Q: What does r²SCAN+U give for Ba2NbMoO6 in P4_2/mmc?
A: The average volume per atom is 13.9 Å³/atom.

Task: estimate the r2SCAN result for Ca6IrHg3 in Immm.
Answer: average volume per atom 28.4 Å³/atom

Task: estimate the r2SCAN result for ReO3-type MoO3 in Pm-3m.
Answer: average volume per atom 13.6 Å³/atom
When MoO3 (Pnma) is measured, the volume is 12.69 Å³/atom (diffraction).

Q: What does r2SCAN give for NaBO2 in P2_1/c?
A: The average volume per atom is 12.8 Å³/atom.
In experiments on NaBO2 (R-3c), the volume is 11.08 Å³/atom (diffraction).

Q: What does r²SCAN+rVV10 give for Ba3CrS5 in P6_3/mcm?
A: The average volume per atom is 24.4 Å³/atom.

Q: What does r²SCAN+rVV10 give for Na4SiS4 in P-42_1c?
A: The average volume per atom is 21.6 Å³/atom.

Q: What does r2SCAN give for Mo3Al8 in C2/m?
A: The average volume per atom is 14.9 Å³/atom.

Task: estimate the r2SCAN result for Sr4MnBi3O in P4/nmm.
Answer: average volume per atom 31.0 Å³/atom

Q: What does r2SCAN give for LiNiInSn in F-43m?
A: The average volume per atom is 16.6 Å³/atom.

Q: What does r2SCAN give for Pt3Au2Ga6Al4 in I4/mmm?
A: The average volume per atom is 17.8 Å³/atom.

Q: What does r2SCAN give for Sr2LuTaO6 in P21/c?
A: The average volume per atom is 13.8 Å³/atom.

Q: What does r2SCAN give for RuReBr2Cl4 in C2/m?
A: The average volume per atom is 27.1 Å³/atom.

Task: estimate the r²SCAN+rVV10 result for Na3Mg2(CN2)2(N3)3 in C2/m.
Answer: average volume per atom 12.2 Å³/atom

Task: estimate the r2SCAN result for MnFe2SiN4 in C2.
Answer: average volume per atom 10.8 Å³/atom

Task: estimate the r²SCAN+U result for MnUO4 in R-3m.
Answer: average volume per atom 11.9 Å³/atom
Experiment gives MnUO4 (Imma) a volume of 13.06 Å³/atom (diffraction).

Q: What does PBE give for Hf3Rh2IrBi3 in P3m1?
A: The average volume per atom is 22.2 Å³/atom.

Q: What does r²SCAN+rVV10 give for CsScBr3 in P6_3/mmc?
A: The average volume per atom is 32.1 Å³/atom.

Task: estimate the r2SCAN result for Li2W2P3Cl in R-3m.
Answer: average volume per atom 15.3 Å³/atom

Task: estimate the PBE result for Y2Mg7S10 in P-1.
Answer: average volume per atom 19.9 Å³/atom

Q: What does r²SCAN+rVV10 give for InF3 in R-3c?
A: The average volume per atom is 14.0 Å³/atom.
In the lab, it shows a volume of 15.19 Å³/atom (diffraction).

Task: estimate the r2SCAN result for EuRuIrAs2 in I-4m2.
Answer: average volume per atom 19.4 Å³/atom

Q: What does r²SCAN+rVV10 give for Ba2TaIrSe6 in Pnnm?
A: The average volume per atom is 25.8 Å³/atom.

Q: What does HSE06 give for LiAlSiO4 in I-4?
A: The average volume per atom is 11.5 Å³/atom.
Measurements on LiAlSiO4 (Pna21) find a volume of 11.54 Å³/atom (diffraction).

Q: What does r²SCAN+D4 give for SeCl4 in I-43m?
A: The average volume per atom is 27.5 Å³/atom.
Experiment gives SeCl4 (C2/c) a volume of 27.18 Å³/atom (diffraction).

Q: What does r2SCAN give for MgGa2 in P6/mmm?
A: The average volume per atom is 18.1 Å³/atom.
In the lab, MgGa2 (P63/mmc) shows a volume of 19.01 Å³/atom (diffraction).

Q: What does r2SCAN give for spinel MgSc2Se4?
A: The average volume per atom is 24.9 Å³/atom.

Q: What does r2SCAN give for Ir6Ga2B in Fm-3m?
A: The average volume per atom is 13.7 Å³/atom.

Task: estimate the r2SCAN result for TiTcSi in Pnma.
Answer: average volume per atom 14.4 Å³/atom

Q: What does r²SCAN+rVV10 give for CdPbPo2 in P-42_1m?
A: The average volume per atom is 35.2 Å³/atom.

Task: estimate the r2SCAN result for Sc2IrCu in Fm-3m.
Answer: average volume per atom 16.7 Å³/atom

Q: What does r2SCAN give for LiSr2OsO6 in I4/m?
A: The average volume per atom is 12.1 Å³/atom.

Q: What does HSEsol give for CsAu5S4 in P2/m?
A: The average volume per atom is 26.6 Å³/atom.